First-principles data

Within the Hubbard-I limit (on PBEsol, with multiplets scaled to measurement), Tm(SeO3)F (P21/c) is found to have a valency of the f-element ion within the Hubbard-I approximation of 3 and a Hubbard-I charge-transfer energy ΔCT (filled bands → f shell) of 5.5 eV.